DFT results

compound & symmetry & case & observed & functional & remark & result \\
\hline
rhombohedral Ta$_{2}$Ni$_{3}$Ir intermetallic & No. 166 & - & - & HSE06 & - & formation energy -0.28 eV per atom \\
CdZn2STe2 & C222 & - & - & HISS & - & computed VBM–CBM gap 1.06 eV \\
monoclinic Ag$_{2}$CdGeSe$_{2}$Te$_{2}$ & No. 5 & - & - & evGW0@r2SCAN & - & computed VBM–CBM gap 0.59 eV \\
dolomite CaMgC$_{2}$O$_{6}$ & No. 148 & uniaxial strain ε = +0.5% along [0001] & - & LDA & - & computed lowest direct bandgap 5.392 eV \\
α-AgGaO$_{2}$ & - & shear strain of +4.5% between the [11-20] and [0001] directions & unstrained AgGaO2 (3-layer polytype, R-3m): highest zone-centre phonon = 674 cm⁻¹ (powder, Raman) & PBEsol & without LO-TO splitting & maximum zone-center phonon frequency (no LO-TO splitting) 651 cm⁻¹ \\
KNO2 & Imm2 & - & KNO2 (phase not stated): density = 1.92 g/cm³ (298 K) & HSE06 & - & unit-cell edge length a 4.128 angstrom; b 5.823 angstrom; c-axis lattice parameter 6.325 angstrom; ρ$_{calc}$ 1.859 g/cm³; nearest-neighbor distance averaged over all atoms 1.643 angstrom \\
monoclinic Zr$_{4}$Fe$_{2}$Pt$_{2}$Bi$_{3}$Sb & No. 5 & - & - & r²SCAN & - & formation energy -0.59 eV per atom \\
cubic Na$_{4}$HF$_{3}$ & No. 221 & - & - & AM05 & without LO-TO splitting & maximum zone-center phonon frequency (no LO-TO splitting) 768 cm⁻¹ \\
Zn4SnGeO8 & C2/m & - & - & MACE-MPA-0 (machine-learned potential) & - & transverse elastic wave velocity in the polycrystal 2.847 km/s; Θ$_{D}$ (elastic) 421.0 K \\
Mg2SeTe & R3m & -2.4% biaxial strain in the (0001) plane & - & vdW-DF-cx & - & computed VBM–CBM gap 1.76 eV \\
V2O & P-3m1 & - & - & revTPSS & - & N(E) within ~0.2 eV of E$_{F}$ 0.671 states/eV per atom; average band velocity magnitude at E$_{F}$ 2.525 10⁵ m/s \\
cotunnite HfO$_{2}$ & - & uniaxial strain ε = -1% along [010] & - & r²SCAN & - & energy difference ΔE with respect to the unstrained lattice 0.902 meV per atom; uniaxial stress (tension positive) -2.936 GPa \\
orthorhombic AgTaNbMo$_{3}$ intermetallic & No. 35 & - & - & PET-MAD-S 1.6 (machine-learned potential) & - & bulk modulus K 159 GPa \\
rhombohedral PbSnO$_{3}$ (lead tin oxide) & No. 148 & - & PbSnO3 (phase not stated): static permittivity = 12 (ceramic, 293 K, at 1 MHz, high dielectric loss) & PBEsol & - & static relative permittivity 11.2 \\
monoclinic MgCd$_{2}$ZnSO$_{3}$ & No. 6 & uniaxial strain ε = -0.8% along [010] & - & PBEsol & - & computed VBM–CBM gap 0.37 eV \\
tetragonal Hg$_{2}$SSe & No. 115 & - & - & PBEsol & - & highest Γ-point phonon frequency of the simulation cell 258.9 cm⁻¹ \\